DFT results

compound & symmetry & system & theory & remark & result & experimental value \\
\hline
C2H3P & Cmc21 & - & DFT-LDA & - & cell volume per atom 11.1 Å³ per atom & - \\
C$_8$H$_{18}$N$_2$O$_4$ & C2/m, #12 & - & r²SCAN+D3(BJ) & - & cell volume per atom 8.0 Å³ per atom & volume 8.38 Å³/atom (298 K, diffraction) \\
ZnAl2SiN4 & I-42m & - & HSE & - & cell volume per atom 10.3 Å³ per atom & - \\
SiN$_2$ & Pa-3, #205 & uniaxial strain ∥ [001]: -1.2% & HSE & doubtful & harmonic mean of the directional hole effective masses 0.671 m0 & - \\
Zr$_2$TiSn$_2$Se$_{10}$ & P3m1, #156 & uniaxial strain ∥ [1-100]: -0.8% & PET-MAD-S 1.6+D3(BJ) (machine-learned potential) & - & E$_{strained}$ − E$_{unstrained}$ 0.478 meV atom⁻¹; σ$_{uniaxial}$ (tensile > 0) -0.813 GPa & - \\
MgHf$_3$N$_4$ & I4/mmm, #139 & - & WC & doubtful: it includes the strain energy of another functional's geometry & ΔH$_f$ -1.80 eV per atom & - \\
Ca$_3$BeGe$_6$ & Pm, #6 & - & r²SCAN & - & mass density 4.160 g/cc; mean nearest-neighbour distance 2.594 Å; a 6.884 Å; b-axis length 3.941 Å; length of lattice vector c 8.446 Å; cell angle beta (conventional cell) 100.2 degrees & - \\
PtSe$_2$ & R-3m, #166 & - & rev-vdW-DF2 & - & cell volume per atom 22.8 Å³ per atom & PtSe2 (P-3m1): volume 20.18 Å³/atom (diffraction) \\
Ni2AuAgSb4 & P2/m & - & r²SCAN & - & electronic density of states near the Fermi level (within about 0.2 eV) 0.353 states/eV per atom; VRH shear modulus G 29.18 GPa; Young's modulus E in the Hill approximation 79.39 GPa; Poisson's ratio (Voigt–Reuss–Hill average) 0.360; polycrystalline P-wave velocity 3.807 km s⁻¹; aggregate shear-wave velocity V$_S$ 1.778 km s⁻¹ & - \\
CsHgN$_3$O$_6$ & R3, #146 & ε$_{biax}$ = -1.5% in the (0001) plane & r²SCAN & doubtful & harmonic mean of the directional hole effective masses 1.335 m0 & - \\
Hf$_5$C$_4$Se & R-3m, #166 & - & optB86b-vdW & - & electronic density of states near the Fermi level (within about 0.2 eV) 0.408 states/eV per atom & - \\
Cs$_3$PSeS$_2$ & Cc, #9 & - & vdW-DF3-opt1 & - & conduction-band effective mass 0.68 m0 & - \\